First-principles data

GGA-PBE gives Co2OS [P-4m2, No. 115] (NSP calculation) a lattice constant a of 2.932 Å, a lattice constant c of 5.613 Å, a density of 5.709 g/cm³ and a mean distance to the nearest neighbour of 1.981 Å.
GGA-PBE predicts that C49 TiSi2 [Cmcm] (-2% uniaxial strain along [010]) has a lattice constant a of 3.561 Å, a lattice constant b of 13.29 Å, a lattice constant c of 3.587 Å, a density of 4.072 g/cm³, a mean distance to the nearest neighbour of 2.506 Å and a shortest distance from Ti to its first shell of neighbours of 2.588 Å. In the lab, TiSi2 (Cmcm) shows a = 3.55, b = 13.49, c = 3.55 Å (film, X-ray diffraction, on the paper's own axes). In the lab, unstrained TiSi2 (C49, Cmcm) shows a density of 3.9 g/cm³.